Computed values

DFT-PBEsol predicts that Nb$_2$Ti [Cmcm] (biaxially strained by +2% in the (100) plane, cell otherwise fixed) has an electronic DOS in a window of about ±0.2 eV centered on the Fermi energy of 1.631 states/eV per atom, a strain energy E$_s$ of 13.96 meV per atom and a mean biaxial stress (tension positive) of 6.095 GPa.

DFT-PBEsol predicts that Mn$_3$TaZr$_2$ [P4/mmm] (uniaxial [001] strain of +0.8%) has an electronic DOS in a window of about ±0.2 eV centered on the Fermi energy of 0.989 states/eV per atom, a maximum spin magnetic moment on a single atom of 0.000 Bohr magnetons, a strain energy E$_s$ of 0.935 meV per atom and a uniaxial stress σ (positive in tension) of 2.293 GPa.

r²SCAN+D3(BJ)-ATM predicts that AgTeS$_2$ [Pmn2$_1$] (3 GPa) has an electronic DOS in a window of about ±0.2 eV centered on the Fermi energy of 0.220 states/eV per atom.

TM predicts that Sn$_2$NbSe$_6$ [C2/m] has an electronic DOS in a window of about ±0.2 eV centered on the Fermi energy of 0.227 states/eV per atom.

v2-sregTM predicts that PbGaPt2Ca [P4/nmm, #129] (-2.4% (001) biaxial strain) has an electronic DOS in a window of about ±0.2 eV centered on the Fermi energy of 0.467 states/eV per atom.

DFT (LDA) predicts that ordered ScAl$_{0.5}$In$_{0.5}$Te$_3$ [Cm] has an electronic DOS in a window of about ±0.2 eV centered on the Fermi energy of 0.151 states/eV per atom.

DFT-PBEsol gives Ca2AgPt3 [R-3m] an electronic DOS in a window of about ±0.2 eV centered on the Fermi energy of 0.570 states/eV per atom, a G$_{Hill}$ of 55.87 GPa, a Hill-averaged Young's modulus of 146.3 GPa, an elastic stiffness constant C$_{11}$ of 225.8 GPa, an elastic stiffness constant C$_{12}$ of 91.33 GPa and an elastic stiffness constant C$_{13}$ of 78.58 GPa.

DFT-r2SCAN gives GaAg$_3$Te$_4$ [I$\bar{4}$2m] an electronic DOS in a window of about ±0.2 eV centered on the Fermi energy of 0.652 states/eV per atom, a G$_{Hill}$ of 7.52 GPa, a Hill-averaged Young's modulus of 21.41 GPa, an elastic stiffness constant C$_{11}$ of 50.73 GPa, an elastic stiffness constant C$_{12}$ of 44.75 GPa and an elastic stiffness constant C$_{13}$ of 43.41 GPa.

DFT-PBEsol predicts that InSbSe$_4$ [C2/m] has an electronic DOS in a window of about ±0.2 eV centered on the Fermi energy of 0.462 states/eV per atom.

MS-B86bl gives MoNb$_4$Hf$_4$ [I4/mmm] (constrained to the Ta$_4$Nb$_4$Mo lattice) an electronic DOS in a window of about ±0.2 eV centered on the Fermi energy of 1.366 states/eV per atom.

TASK predicts that MnCuS$_2$ [P6$_3$/mmc] has an electronic DOS in a window of about ±0.2 eV centered on the Fermi energy of 0.328 states/eV per atom, a spin polarisation near the Fermi level of 82.97 % and a maximum spin magnetic moment on a single atom of 3.778 Bohr magnetons.

DFT-PBEsol gives TaMgO$_3$ [Cmcm] an electronic DOS in a window of about ±0.2 eV centered on the Fermi energy of 0.141 states/eV per atom.

DFT-r2SCAN predicts that In$_3$Co$_2$Mn [P4/mmm] has an electronic DOS in a window of about ±0.2 eV centered on the Fermi energy of 0.691 states/eV per atom, a spin polarisation near the Fermi level of -53.24 % and a maximum spin magnetic moment on a single atom of 3.930 Bohr magnetons.

DFT-PBEsol predicts that B19 PtTi [Pmma] ((100) biaxial strain, ε = +2%) has an electronic DOS in a window of about ±0.2 eV centered on the Fermi energy of 1.102 states/eV per atom, a mean Fermi speed of 2.931 10⁵ m/s, a strain energy E$_s$ of 12.09 meV per atom and a mean biaxial stress (tension positive) of 6.177 GPa.

DFT-r2SCAN predicts that SrRuO3 [Imma] (-1% biaxial strain in the (010) plane) has an electronic DOS in a window of about ±0.2 eV centered on the Fermi energy of 0.240 states/eV per atom, a spin polarisation near the Fermi level of -98.57 %, a maximum spin magnetic moment on a single atom of 1.424 Bohr magnetons, a strain energy E$_s$ of 3.282 meV per atom and a mean biaxial stress (tension positive) of -4.152 GPa. As measured, unstrained SrRuO3 (Pnma) has an ordered moment of 1.4 μB (for Ru, neutron powder diffraction).

DFT-PBEsol predicts that Pt$_3$Rh$_5$ [I$\bar{4}$m2] (constrained to the Co$_5$Pt$_3$ lattice) has an electronic DOS in a window of about ±0.2 eV centered on the Fermi energy of 1.241 states/eV per atom.

optB86b-vdW gives Co$_2$Ir$_2$Ru$_3$ [R$\bar{3}$m] an electronic DOS in a window of about ±0.2 eV centered on the Fermi energy of 1.233 states/eV per atom, a spin polarisation near the Fermi level of -13.40 % and a maximum spin magnetic moment on a single atom of 1.403 Bohr magnetons.

DFT (LDA) predicts that Pd$_2$Ti [I4/mmm] (15 GPa) has an electronic DOS in a window of about ±0.2 eV centered on the Fermi energy of 0.659 states/eV per atom and a mean Fermi speed of 3.431 10⁵ m/s.

DFT-r2SCAN gives Ga$_3$IrTi$_2$ [R$\bar{3}$m] (constrained to the Hf$_2$IrGa$_3$ lattice) an electronic DOS in a window of about ±0.2 eV centered on the Fermi energy of 0.627 states/eV per atom.

r²SCAN+D3(BJ) gives Sn$_2$NbS$_2$Se$_4$ [P3m1] ((0001) biaxial strain, ε = -1.2%) an electronic DOS in a window of about ±0.2 eV centered on the Fermi energy of 0.511 states/eV per atom, a strain energy E$_s$ of 3.738 meV per atom and a mean biaxial stress (tension positive) of -2.129 GPa.

DFT-r2SCAN predicts that Eu$_4$GeSTe$_4$ [I4mm] has an electronic DOS in a window of about ±0.2 eV centered on the Fermi energy of 1.001 states/eV per atom, a spin polarisation near the Fermi level of 94.89 % and a maximum spin magnetic moment on a single atom of 6.923 Bohr magnetons.

SCAN gives AlZnCo$_4$Ti$_2$ [P4/mmm] an electronic DOS in a window of about ±0.2 eV centered on the Fermi energy of 0.499 states/eV per atom.

DFT-r2SCAN gives SnAl$_3$IrY$_3$Ge [P$\bar{6}$] (uniaxial [11$\bar{2}$0] strain of -0.75%) an electronic DOS in a window of about ±0.2 eV centered on the Fermi energy of 0.246 states/eV per atom, a strain energy E$_s$ of 0.472 meV per atom and a uniaxial stress σ (positive in tension) of -0.973 GPa.

HSE12s gives Al$_5$Cu$_2$Ni$_2$Rh [P4mm] ((001) biaxial strain, ε = -0.5%) an electronic DOS in a window of about ±0.2 eV centered on the Fermi energy of 0.231 states/eV per atom.

DFT-PBEsol gives Fe3Co4Pd [Pm] (-0.75% biaxial strain in the (001) plane) an electronic DOS in a window of about ±0.2 eV centered on the Fermi energy of 0.858 states/eV per atom, a spin polarisation near the Fermi level of -61.94 %, a maximum spin magnetic moment on a single atom of 2.645 Bohr magnetons, a strain energy E$_s$ of 0.546 meV per atom and a mean biaxial stress (tension positive) of -1.054 GPa.

DFT (LDA) gives Nb$_2$HfP [Cmcm] (10 GPa) an electronic DOS in a window of about ±0.2 eV centered on the Fermi energy of 0.474 states/eV per atom.

DFT-PBEsol gives RhTi$_8$ [I4/mmm] (12 GPa) an electronic DOS in a window of about ±0.2 eV centered on the Fermi energy of 1.543 states/eV per atom.

DFT-HSE06 predicts that ZnAu$_4$Hf [F$\bar{4}$3m] (constrained to the HfCu$_4$Zn lattice) has an electronic DOS in a window of about ±0.2 eV centered on the Fermi energy of 0.173 states/eV per atom.

DFT-PBEsol gives PbCo$_2$Mn [Fm$\bar{3}$m] (constrained to the MnCo$_2$Sn lattice) an electronic DOS in a window of about ±0.2 eV centered on the Fermi energy of 0.335 states/eV per atom, a mean Fermi speed of 5.514 10⁵ m/s, a spin polarisation near the Fermi level of 73.10 % and a maximum spin magnetic moment on a single atom of 3.052 Bohr magnetons.

DFT-HSE06 predicts that CuPt-ordered InAs$_{0.5}$Sb$_{0.5}$ (remark: doubtful) has an electronic DOS in a window of about ±0.2 eV centered on the Fermi energy of 0.015 states/eV per atom.

DFT (LDA) gives CdNi$_4$Y [F$\bar{4}$3m] an electronic DOS in a window of about ±0.2 eV centered on the Fermi energy of 0.781 states/eV per atom.

DFT (LDA) predicts that BiSnInCu$_3$ [R3] (remark: doubtful) has an electronic DOS in a window of about ±0.2 eV centered on the Fermi energy of 0.457 states/eV per atom.